Task: estimate the PBE result for SrPbTi2O6 (space group I-42m) (remark: doubtful: it includes the strain energy of another functional's geometry).
Answer: ΔHf -2.71 eV per atom

Q: What does HSE06 give for CuAu-ordered GaAlN2 (space group P-4m2)?
A: The calculated Eg (direct) is 4.130 eV.

Q: What does rev-vdW-DF2 give for FeB2N3 (space group R32) (-1.6% biaxial strain in the (0001) plane)?
A: The lattice strain Δd/d0 of the (0001) planes is 1.334 %.

Task: estimate the LDA+U result for an isolated sheet of CrMoO6 (-1% in-plane biaxial strain) (remark: doubtful).
Answer: ionization potential 8.62 eV

Task: estimate the PBE result for SiPb (space group I-4m2).
Answer: ΔHf 0.57 eV per atom

Task: estimate the PBEsol result for Mg2Zn3CdO6 (space group Cm) (+3% uniaxial strain along [010], other dimensions held).
Answer: mean nearest-neighbor separation 2.006 Å, shortest Cd nearest-neighbour distance 2.174 Å and maximum first-shell bond length around cadmium 2.196 Å

Task: estimate the PBE result for InAlPAs (space group P3m1).
Answer: ΔHf -0.38 eV per atom

Q: What does PBEsol+D3 give for MgZn3O4 (space group P3m1)?
A: The average volume per atom is 11.7 A^3/atom.

Task: estimate the PET-MAD-S 1.6 (machine-learned potential) result for W3MoN4 (space group Pmm2) (+1.6% biaxial strain parallel to (100)).
Answer: average volume per atom 10.3 A^3/atom

Task: estimate the LDA result for In2Ga3N5 (space group R3m).
Answer: calculated VBM–CBM gap 0.51 eV
As measured, In2Ga3N5 (alloy, P63mc) has a band gap of 2.05 eV (film, optical transmission).

Task: estimate the PBE result for Cs2InBiF6 (space group Fm-3m).
Answer: direction-averaged hole mass mh (harmonic mean) 0.265 m0

Q: What does PBE+D3 give for In2GaAlSe6 (space group R3) (remark: doubtful)?
A: The electronic density of states near the Fermi level (within about 0.2 eV) is 0.017 states/eV per atom.